Calculated properties

Compound	Space group	Case	Functional	Result	measured
CsKClI	P4/mmm	-	r²SCAN	calculated band gap 4.5 eV	-
Li2NbBiO6	R-3	(11-20) surface, 7.9 Å film	PBE	electron affinity 6.1 eV	-
diamond cubic elemental silicon(001)	Fd-3m	8.2 Å film, hydrogen-capped	HSE06	calculated smallest direct gap 2.178 eV	bulk Si (diamond, Fd-3m): smallest direct gap 3.4 eV (approximate)
ordered MoS<sub>1.5</sub>Se<sub>0.5</sub>	C2/m	2D slab, 1 layer	r²SCAN	calculated band gap 1.7 eV	MoS1.5Se0.5 (alloy, P63/mmc): optical gap 1.79 eV (1 layer, photoluminescence)